MnTe2 (R-3m, No. 166), -0.8% biaxial strain in the (0001) plane | r²SCAN+rVV10 | V/N 26.5 A^3/atom; vs experiment: unstrained MnTe2 (Pa-3): volume 27.89 Å³/atom (diffraction)
ScTiPbN (P-3m1), P-3m1 order with 0% unlike pairs | r²SCAN+SOC | V/N 16.2 A^3/atom
Ag2AuCu3Zn8 (Pm, No. 6), at 5 GPa | DFT (r2SCAN) (remark: doubtful: the cells may differ in a second way, such as a distortion that only some of them made, so their differences needn't come from the stated change) | V/N 13.6 A^3/atom
AgCNO (R3m, No. 160) | optB88-vdW | V/N 15.2 A^3/atom
C16H28CuN2O2 (C2/c, No. 15), -0.75% biaxial strain in the (100) plane | r²SCAN+D4 | V/N 8.6 A^3/atom; vs experiment: unstrained C16H28CuN2O2 (C2/c): volume 9.14 Å³/atom (173 K, diffraction)
Hg2Mg2Se3Te (R3m, No. 160) | DFT-PBEsol | V/N 28.9 A^3/atom
C16H4Cl4N4 (P-1, No. 2), at 0.5 GPa | rVV10 | V/N 12.0 A^3/atom; vs experiment: C16H4Cl4N4 (P-1) at ambient pressure: volume 12.89 Å³/atom (296 K, diffraction)
AgC5N6H3 (P21/c, No. 14), -1.2% uniaxial strain along [001] | r²SCAN+rVV10+SOC | V/N 10.2 A^3/atom; vs experiment: unstrained AgC5N6H3 (P21/c): volume 10.72 Å³/atom (273 K, diffraction)
Ru6CoIr (Pm-3) | MACE-MPA-0 (machine-learned potential) | V/N 14.1 A^3/atom
C3Mg2 (Pnnm, No. 58) | DFT-PBEsol | V/N 12.5 A^3/atom
Ga3In2N8Y3 (P2/m, No. 10) | hybrid DFT (HSE06) | V/N 12.5 A^3/atom
MoS4Se2Sn2 (P-3m1, No. 164) | rev-vdW-DF2 | V/N 22.1 A^3/atom
Br2HfS2 (C2/m, No. 12) | HSE06+D3 | V/N 26.7 A^3/atom
HgZn3S3Te (R3m), +1.6% biaxial strain in the (0001) plane | Stillinger-Weber (force field) | V/N 23.2 A^3/atom
Co5FeGa2 (I4/mmm, No. 139) | SevenNet-0 (machine-learned potential) | V/N 11.7 A^3/atom
Fe2Mn2Pd3 (R3m, No. 160) | DFT-PBEsol (remark: not the ground state) | V/N 13.5 A^3/atom
Cd5OTe4 (I-4m2, No. 119), at 1 GPa | PET-OMat-S (machine-learned potential) | V/N 30.4 A^3/atom
Fe2Pt3Pd2 (C2/m) | DFT-PBEsol | V/N 14.1 A^3/atom
SnZr3 (Cmcm, No. 63) | DFT (r2SCAN) | V/N 22.3 A^3/atom; vs experiment: SnZr3 (Pm-3n): volume 22.31 Å³/atom (diffraction)
Cd2Se3Te2Zn3 (Cm, No. 8) | DFT-PBEsol | V/N 26.8 A^3/atom
Cd2HgSe3 (P3m1, No. 156) | r²SCAN+D4 | V/N 28.9 A^3/atom
Fr3HI2 (P-3m1) | PET-MAD-S 1.6+D3(BJ) (machine-learned potential) | V/N 49.0 A^3/atom
PtSi4 (Ccce, No. 68), at 5 GPa | DFT (LDA) | V/N 14.5 A^3/atom
Ba3Ge2Si2 (Immm, No. 71), at 6 GPa | DFT-PBEsol | V/N 25.4 A^3/atom
monoclinic NbTe2 (C2/m, No. 12), -0.5% biaxial strain in the (100) plane | DFT-PBEsol | V/N 24.9 A^3/atom; vs experiment: unstrained NbTe2 (C2/m): volume 26.20 Å³/atom (diffraction)
Al4Co5Cu (P4/mmm, No. 123) | PET-OMat-S (machine-learned potential) | V/N 11.5 A^3/atom
AuCu8Pd5 (Amm2, No. 38) | DFT-PBEsol (remark: doubtful: it relaxed to a cell whose proportions differ from the given one's by over 8%) | V/N 12.9 A^3/atom
Br4SW (P-1, No. 2), at 1 GPa | HSE06+D3 | V/N 28.8 A^3/atom; vs experiment: Br4SW (P21/c) at ambient pressure: volume 29.21 Å³/atom (diffraction)
Zr8MnNi (C2/m), -0.75% uniaxial strain along [010] | DFT (r2SCAN) | V/N 20.4 A^3/atom
Pb3S4Zn (R-3m, No. 166) | PET-MAD-S 1.6 (machine-learned potential) | V/N 23.8 A^3/atom
Cs2FH4In (P4/mmm, No. 123) | hybrid DFT (HSE06) | V/N 23.2 A^3/atom
ordered GaP0.5As0.5 (Cm, No. 8) | DFT (LDA) | V/N 20.9 A^3/atom